DFT results

Calculations on a sheet of WMoSe4 with WC yield a calculated band gap Eg of 1.5 eV. Calculations on NbMn2Al (space group Fm-3m) (spins alternating (111) planes) with WC yield a calculated band gap Eg of 0.0 eV. With HSE06, we obtain for Cd2SeTe (space group R-3m, No. 166) a calculated band gap Eg of 0.0 eV. Calculations on GaAl2P2As (space group Cm, No. 8) (biaxially strained by +1% in the (001) plane) with HSE06@PBE yield a calculated band gap Eg of 2.2 eV. Calculations on Nb2O5 (space group Pmmn, No. 59) with LAK yield a calculated band gap Eg of 2.8 eV. In the lab, Nb2O5 (orthorhombic, Pbam) shows a band gap of 3.5 eV. With HSE06, we obtain for ZnGeSi2O7 (space group C2, No. 5) (keeping the ZnSnSi2O7 lattice) a calculated band gap Eg of 4.5 eV. Calculations on SnSiO4 (space group Cmmm, No. 65) with PBE yield a calculated band gap Eg of 1.8 eV. With PBEsol, we obtain for cubic LaAlO3 (space group Pm-3m, No. 221) (biaxially strained by +1.6% in the (001) plane) a calculated band gap Eg of 3.1 eV. Measurements on unstrained LaAlO3 (perovskite) find a band gap of 5.6 eV (d-state bandgap). With PBE0@PBE, we obtain for InAlN2 (space group P3m1, No. 156) a calculated band gap Eg of 2.7 eV. Measurements on Al0.5In0.5N (alloy, wurtzite, P63mc) find an optical gap of 2.56 eV (film, sputtered on sapphire, degenerate n-type 10^20-10^21 cm-3, Burstein-Moss shifted). Calculations on bulk Janus 3R-MoSSe ((0001) plane strained biaxially by +2%, remaining dimensions unchanged) with HSE06@PBE yield a calculated band gap Eg of 1.1 eV. Measurements on MoSSe (P3m1) find an optical gap of 1.78 eV (film, 1 layer, 0 K, photoluminescence of the neutral exciton). With PBEsol, we obtain for In2GaAlO6 (space group R3, No. 146) (biaxially strained by +1% in the (11-20) plane) a calculated band gap Eg of 2.0 eV. With GW (G₀W₀@PBE), we obtain for Li2SrSnS4 (space group I-42m, No. 121) a calculated band gap Eg of 3.9 eV. When it is measured, the band gap is 3.1 eV (powder, optical absorption edge). Calculations on GeSi2O6 (space group C2) (+2.4% uniaxial strain along [100], other dimensions held) with HSE06 yield a calculated band gap Eg of 6.4 eV. Calculations on NaBiS2 (space group I4_1/amd, No. 141) ((001) plane strained biaxially by +3%, remaining dimensions unchanged) with PBE yield a calculated band gap Eg of 0.9 eV. Experiment gives NaBiS2 (alloy, Fm-3m) a band gap of 1.4 eV (nanostructure, optical absorption). With HSE06@PBE, we obtain for CsKH2F4 (space group I422, No. 97) (biaxially strained by +0.8% in the (001) plane) a calculated band gap Eg of 8.6 eV. With PBEsol0, we obtain for InGa5As6 (space group P3m1) (-1% uniaxial strain along [0001]) a calculated band gap Eg of 1.6 eV.